{"formula": "cubic Cu2O", "sg": "Pn-3m, cubic", "case": "under uniaxial strain of +1.5% in the [110] direction", "xc": "DFT (PBE)", "cell volume per atom [Å³/atom]": 13.6, "experiment": "unstrained Cu2O (Pn-3m): volume = 12.96 Å³/atom (diffraction)"}